crystal; space group; system; measured; theory; remark; result
Ni₂SnSb (nickel tin antimonide); No. 187; -; -; r2SCAN; -; "resistivity from phonons at 300 K (in the basal plane) 6.346 μΩ cm; resistivity from phonons at 300 K (along c) 14.62 μΩ cm; electron-phonon coupling constant λ 0.266; electrons' mean free path at 300 K 13.40 nm"
NiPt₃Al₈ intermetallic; No. 221; -; -; r2SCAN; -; lowest optical phonon at the zone centre (negative if imaginary) 108.2 cm⁻¹
thallium(III) phosphate; No. 82; -; -; SevenNet-0 (machine-learned potential); doubtful: it relaxed to a cell whose proportions differ from the given one's by over 8%; bulk modulus 16 GPa
RbCsZn2As2; P-3m1; -; -; TASK; -; electron effective mass 0.11 electron masses
Ba₆SrCa₂Zn₃ intermetallic; No. 35; (001) plane strained biaxially by +3%, remaining dimensions unchanged; -; HSE06; -; theoretical band gap 0.00 eV
TaNi₅ intermetallic; No. 189; -1.5% strain applied along the [0001] axis; -; EAM (force field); without LO-TO splitting; highest zone-center phonon 314 cm⁻¹
ordered AlTe₀.₅S₀.₅; No. 160; -; -; PET-OMat-S (machine-learned potential); doubtful: it relaxed to a cell whose proportions differ from the given one's by over 8%; "elastic constant C44 7.23 GPa; Poisson's ratio (Hill average) 0.232; longitudinal speed of sound in a polycrystal 2.924 km/s; transverse speed of sound in a polycrystal 1.728 km/s; elastic Debye temperature 198.1 K"
cubic BAs; F-43m; -; volume = 13.63 Å³/atom (diffraction); LDA; -; volume 13.4 Å³ per atom
BaPdLiIn intermetallic; No. 160; -; -; PET-MAD-S 1.6 (machine-learned potential); -; "elastic constant C44 8.46 GPa; Poisson's ratio (Hill average) 0.347; longitudinal speed of sound in a polycrystal 3.076 km/s; transverse speed of sound in a polycrystal 1.489 km/s; elastic Debye temperature 165.5 K"
Ti₂W₂CN; No. 119; -; -; SevenNet-l3i5 (machine-learned potential); -; formation energy -0.64 eV per atom
CdZn₅S₃Se₃; No. 156; -; -; HSE06; -; theoretical band gap 2.31 eV
Na₂ScO₆I; No. 148; -; -; PBEsol; -; "lowest optical phonon at the zone centre (negative if imaginary) 70.22 cm⁻¹; mean electronic relative permittivity 4.005; long-wavelength refractive index (mean over directions) 2.001; birefringence (extraordinary less ordinary index) 0.018"